DFT results

Task: estimate the DFT-r2SCAN result for InAlSiO4 in No. 33.
Answer: volume 15.2 Å³/atom

Task: estimate the DFT-r2SCAN result for CeRuSi in P4/nmm.
Answer: volume 20.4 Å³/atom
Experiment gives it a volume of 20.24 Å³/atom (diffraction).

Q: What does r²SCAN+rVV10 give for LaOs2GeSi in No. 107?
A: The volume is 18.2 Å³/atom.

Q: What does r²SCAN+rVV10 give for HgScAsI2 in R3m?
A: The volume is 30.5 Å³/atom.

Task: estimate the r²SCAN+rVV10 result for BaSnP2Se6 in No. 4.
Answer: volume 27.5 Å³/atom

Task: estimate the r²SCAN+rVV10 result for Li2CrCl6 in P312.
Answer: volume 19.5 Å³/atom

Q: What does DFT-r2SCAN give for LiPdH2 in No. 166?
A: The volume is 8.4 Å³/atom.

Task: estimate the DFT-r2SCAN result for NdZnSbO in No. 129.
Answer: volume 20.8 Å³/atom

Q: What does DFT-r2SCAN give for HgIn3 in No. 166?
A: The volume is 26.5 Å³/atom.

Q: What does DFT-r2SCAN give for BaCo4Si2P10 in No. 12?
A: The volume is 14.4 Å³/atom.

Task: estimate the DFT-r2SCAN result for Na3H(OH)2 in No. 8.
Answer: volume 10.8 Å³/atom

Task: estimate the DFT-r2SCAN result for YCo2Si2 in No. 139.
Answer: volume 14.4 Å³/atom

Task: estimate the r²SCAN+rVV10 result for BiSbCl4 in No. 1.
Answer: volume 28.0 Å³/atom

Q: What does DFT-r2SCAN give for Rb4ZrTe3Se in No. 62?
A: The volume is 44.5 Å³/atom.

Q: What does DFT-r2SCAN give for rhombohedral AgBiSe2 in No. 166?
A: The volume is 24.9 Å³/atom.
When it is measured, the volume is 24.77 Å³/atom (diffraction).

Task: estimate the r²SCAN+rVV10 result for Rb2CS3 in Fmm2.
Answer: volume 33.9 Å³/atom